Computed values

| crystal | space group | case | method | remark | result | observed |
|---|---|---|---|---|---|---|
| B1 sodium hydride | - | (001) biaxial strain, ε = -1% | HSE06@PBE | - | computed smallest direct gap 5.849 eV | - |
| TiNb7N8 | #47 | - | GGA-PBEsol | - | volume 10.4 Å³/atom | - |
| ZB indium monophosphide | - | +2% biaxial strain parallel to (001), zero out-of-plane strain | PET-OMat-S (machine-learned potential) | without LO-TO splitting | highest zone-center phonon frequency 269 cm-1 | unstrained InP (zinc blende, F-43m): highest zone-centre phonon 305 cm⁻¹ (single crystal, 300 K, Raman scattering) |
| Zn2NBr | P3m1 | - | GGA-PBEsol | doubtful: it includes the strain energy of another functional's geometry | formation energy -0.21 eV/atom | - |
| stishovite (silicon(IV) oxide) | #136 | - | GGA-PBE | - | lowest optical phonon at the zone centre (negative if imaginary) 223.0 cm⁻¹; mean electronic relative permittivity 3.469 | SiO2 (α-quartz, P3121): electronic permittivity 2.4 |
| InGaAsBi | Pmm2 | - | GGA-PBE | - | shear modulus (Hill average) 19.08 GPa; Young's modulus (Hill average) 49.51 GPa | - |
| ordered AlSb0.5P0.5 | #166 | - | GGA-PBE | - | resistivity times mean free path, ρλ (in the basal plane) 10.05 10⁻¹⁶ Ω m²; resistivity times mean free path, ρλ (along c) 14.56 10⁻¹⁶ Ω m² | - |
| ZnNiTe2 | #164 | using the MnNiTe2 cell parameters | LDA | - | density of states within about 0.2 eV of the Fermi level 0.577 states/eV per atom; mean Fermi velocity 6.157 10⁵ m/s | - |
| β-Sn3N4 | P63/m | - | r²SCAN | - | formation energy 0.21 eV/atom | - |
| CoPt2NiAl4 | #107 | (001) biaxial strain, ε = +2% | GGA-PBEsol | - | density of states within about 0.2 eV of the Fermi level 0.452 states/eV per atom; spin polarisation near the Fermi level -3.79 %; largest spin moment on one atom 0.709 μB; energy relative to the unstrained cell 3.190 meV/atom; mean in-plane stress, positive in tension 1.618 GPa | - |
| 6H-zinc monosulfide | - | (0001) biaxial strain, ε = -0.8% | PET-OMat-S (machine-learned potential) | - | volume 20.0 Å³/atom | unstrained ZnS (4-layer polytype, P63mc): volume 19.81 Å³/atom (diffraction) |
| K2AgBr3 | P-3m1 | - | GGA-PBEsol | doubtful | hole mass (harmonic mean over directions) 1.357 m_e | - |
| rutile-type ruthenia | - | under uniaxial strain of +1% in the [001] direction, other dimensions fixed | GGA-PBE | - | density of states within about 0.2 eV of the Fermi level 0.546 states/eV per atom | - |
| BiSbSTe2 | - | free-standing 2D crystal | GGA-PBE | without LO-TO splitting | highest zone-center phonon frequency 214 cm-1 | - |
| SrPbTi2O6 | #107 | uniaxial strain ∥ [001]: -1.5% | GGA-PBEsol | - | computed band gap 1.98 eV | Pb0.5Sr0.5TiO3 (alloy): optical gap 3.55 eV (film) |
| Ge2TeSe | Pmc21 | -1.2% biaxial strain in the (001) plane | rVV10 | without LO-TO splitting | highest zone-center phonon frequency 191 cm-1 | - |
| VTaC2 | I41/amd | - | GGA-PBEsol | - | density of states within about 0.2 eV of the Fermi level 0.494 states/eV per atom | - |
| CdSnO2 | P4mm | on the lattice of MgSnO2 | r²SCAN+rVV10 | - | computed smallest direct gap 1.196 eV | - |
| ordered In0.5Ga0.5P0.5As0.5 | #160 | +2.4% biaxial strain parallel to (0001), zero out-of-plane strain | LDA | - | computed band gap 0.00 eV | - |
| GeSi13 | R3m | +1% biaxial strain in the (0001) plane | PET-OMAD-S (machine-learned potential) | - | volume 20.5 Å³/atom | - |
| rock-salt LaP | Fm-3m | - | GGA-PBEsol | - | volume 26.7 Å³/atom | volume 27.18 Å³/atom (diffraction) |
| Pt3NiGeSi3 | #6 | uniaxial strain ∥ [100]: +2% | GGA-PBE | - | computed band gap 0.00 eV | - |
| ordered Ba0.5Ca0.5MnBi2 | #99 | (100) biaxial strain, ε = -2% | GGA-PBEsol | not the ground state | lattice constant c 10.78 Å; density 8.406 g/cm³; mean distance to the nearest neighbour 3.030 Å; shortest distance from Ca to its first shell of neighbours 3.320 Å; longest distance from Ca to its first shell of neighbours 3.431 Å; strain normal to the (100) plane 1.639 % | - |
| Mo2SSe3 | - | sheet, +0.75% biaxial strain in its plane | GGA-PBEsol | - | mean distance to the nearest neighbour 2.456 Å; height between the outermost atoms 3.359 Å; shortest distance from S to its first shell of neighbours 2.393 Å; longest distance from S to its first shell of neighbours 2.400 Å | - |